Measurements on ZnO (zincite, P63mc) find a bulk modulus of 139.4 GPa (polycrystal, 298 K, adiabatic, 99% dense, ultrasonic interferometry). With rigid-ion Morse (force field), we obtain for ZnO [F-43m] a K_0 of 152 GPa.
With LDA, we obtain for Sc3YN [Pm-3m] a K_0 of 91 GPa.
With MACE-MPA-0 (machine-learned potential), we obtain for Sn2Ge3Pb3 [P3m1] a K_0 of 32 GPa.
Experiment gives Mg (P63/mmc) a bulk modulus of 35.4 GPa (300 K). Calculations on Mg [Fm-3m] with PBEsol yield a K_0 of 37 GPa.
Calculations on Si3Ge5 [P-43m] with GFN1-xTB (tight binding) yield a K_0 of 74 GPa.
With SevenNet-l3i5 (machine-learned potential), we obtain for ordered CsPbCl0.5Br2.5 [Fmm2] a K_0 of 17 GPa.
As measured, LaB6 (Pm-3m) has a bulk modulus of 173 GPa (CaB6 type). Calculations on LaB6 [Pm-3m] with BLYP yield a K_0 of 165 GPa.
Calculations on MgCdSSe [Pmm2] with revPBE yield a K_0 of 45 GPa.
Experiment gives unstrained ZnSiP2 (I-42d) a bulk modulus of 97.5 GPa (powder). Calculations on ZnSiP2 [I-42d] (on the lattice of ZnGeP2) with r2SCAN yield a K_0 of 74 GPa.
Calculations on ordered Cs0.5Rb0.5I [P4/mmm] with SevenNet-l3i5+D3(BJ) (machine-learned potential) yield a K_0 of 14 GPa.
In the lab, ZnTe (zincblende, F-43m) shows a bulk modulus of 51 GPa. Calculations on wurtzite ZnTe [P63mc] with LDA yield a K_0 of 55 GPa.
When MgH2O2 (P-3m1) is measured, the bulk modulus is 41.5 GPa (brucite, 298 K). Calculations on brucite MgH2O2 [P-3m1] with rev-vdW-DF2 yield a K_0 of 55 GPa.
Calculations on CrSbO4 [Cmcm] with PET-OMat-S+D3(BJ) (machine-learned potential) (remark: not the ground state) yield a K_0 of 84 GPa.
Calculations on Pb3Si [P-4m2] with SevenNet-0 (machine-learned potential) (remark: doubtful: it relaxed to a cell whose proportions differ from the given one's by over 8%) yield a K_0 of 28 GPa.
With PBE, we obtain for ordered SnS0.5Se0.5 [R-3m] a K_0 of 51 GPa.
Calculations on Ga8P3NAs4 [R3m] with r2SCAN yield a K_0 of 83 GPa.
With MACE-MPA-0 (machine-learned potential), we obtain for ordered Hf0.5Ti0.5N [P3m1] a K_0 of 264 GPa.
In experiments on Cs (Im-3m), the bulk modulus is 2 GPa (300 K). With PBE, we obtain for bcc Cs a K_0 of 2 GPa.
Calculations on CaMnBiBr [Pmm2] with MACE-MPA-0 (machine-learned potential) (remark: not the ground state; doubtful: it relaxed to a cell whose proportions differ from the given one's by over 8%) yield a K_0 of 31 GPa.
Calculations on RuVO4 [Cmmm] with SevenNet-0 (machine-learned potential) (remark: doubtful: it relaxed to a cell whose proportions differ from the given one's by over 8%) yield a K_0 of 228 GPa.
Calculations on Fe3Pt2Ni5 [C2/m] with EAM (force field) yield a K_0 of 178 GPa.
Calculations on Re2N3F3 [C2] with PET-MAD-S 1.6 (machine-learned potential) yield a K_0 of 88 GPa.
Calculations on FePI [Pmn2_1] with MACE-MPA-0 (machine-learned potential) (remark: doubtful: it relaxed to a cell whose proportions differ from the given one's by over 8%) yield a K_0 of 46 GPa.
Calculations on TiTaNbCo9 [P4mm] with PET-OMat-S (machine-learned potential) yield a K_0 of 208 GPa.